Crystal & Symmetry & Case & Method & Remark & Result & lab value \\
\hline
Li3TaO4 & C2/m & -1% biaxial strain in the (001) plane & r2SCAN & - & average volume per atom 9 Å3/atom & unstrained Li3TaO4 (C2/c): volume 9.43 Å³/atom (293 K, diffraction) \\
Ga2Te5 & I4/m & - & PET-MAD-S 1.6+D3(BJ) (machine-learned potential) & - & average volume per atom 31 Å3/atom & - \\
tetragonal KN3 & I4/mcm & -1% uniaxial strain along [100] & r2SCAN & - & static εr 5 & unstrained KN3 (I4/mcm): static permittivity 6.9 \\
NaZnCl3 & Cmc21 & - & rVV10 & without LO-TO splitting & maximum zone-center phonon frequency (no LO-TO splitting) 314 cm^-1 & - \\
AuBiS2 & R-3m & +1.5% (0001) biaxial strain & QSGW & - & computed minimum direct band gap 2.603 eV & - \\
Zr3Zn & Pm-3n & - & HSE06 & - & computed electronic band gap 0.0 eV & - \\
CdMnP & P4/nmm & - & HSE06 & - & ΔEf -0.2 eV per atom & - \\
AgAl7 & Cmmm & - & HSE06 & - & DOS within ~0.2 eV of EF 0.290 states/eV per atom & - \\
Fr6H2BrCl3 & Cm & +1.5% (100) biaxial strain & HSE06 & - & computed electronic band gap 3.5 eV & - \\
ZrMoN & P31m & - & PET-OMat-S (machine-learned potential) & - & K0 217 GPa & - \\
rhombohedral perovskite KNbO3 & - & uniaxial [1-100] strain of +1.5%, laterally clamped & AM05 & - & strain-induced change in total energy 1.626 meV/atom; tension-positive uniaxial stress 3.055 GPa & - \\
CsBeP & P4/nmm & - & HSE06 & - & computed minimum direct band gap 1.064 eV & - \\
Mg3ZrAu4 & Im-3m & - & PET-OMat-S (machine-learned potential) & without LO-TO splitting & maximum zone-center phonon frequency (no LO-TO splitting) 226 cm^-1 & - \\
Sr2Bi3 & Immm & on the lattice of Ba2Bi3 & HSE06 & - & DOS within ~0.2 eV of EF 0.378 states/eV per atom & - \\
CuPbAsO4 & P-1 & +0.75% (001) biaxial strain & r2SCAN & without LO-TO splitting & maximum zone-center phonon frequency (no LO-TO splitting) 817 cm^-1 & - \\
AuGaS2 & Cc & - & r2SCAN & - & average volume per atom 22 Å3/atom & - \\
InGa2Al3As4Sb2 & Cm & - & PET-OMAD-S (machine-learned potential) & - & softest optical mode frequency at q = 0 (negative if unstable) 39.26 cm^-1 & - \\
AgGaGeSe4 & I-4 & - & r2SCAN & without LO-TO splitting & maximum zone-center phonon frequency (no LO-TO splitting) 274 cm^-1 & - \\
In2PbBr6 & R3 & - & HSE06+D3 & - & softest optical mode frequency at q = 0 (negative if unstable) 22.45 cm^-1 & - \\
Cu2Ga2Se3S & C2 & 1 GPa & PBEsol & without LO-TO splitting & maximum zone-center phonon frequency (no LO-TO splitting) 329 cm^-1 & - \\
CaP2N4 & Cc & - & optB88-vdW & - & harmonic mean of the directional hole effective masses 1.203 mₑ & - \\
Ga3AlAs4 & R3m & - & GFN1-xTB (tight binding) & - & average volume per atom 23 Å3/atom & - \\
WNbGe2 & P-6m2 & - & PET-OMAD-S (machine-learned potential) & without LO-TO splitting & maximum zone-center phonon frequency (no LO-TO splitting) 305 cm^-1 & - \\
Zr2PdIn & P4/mmm & - & PBEsol & - & ΔEf -0.5 eV per atom & - \\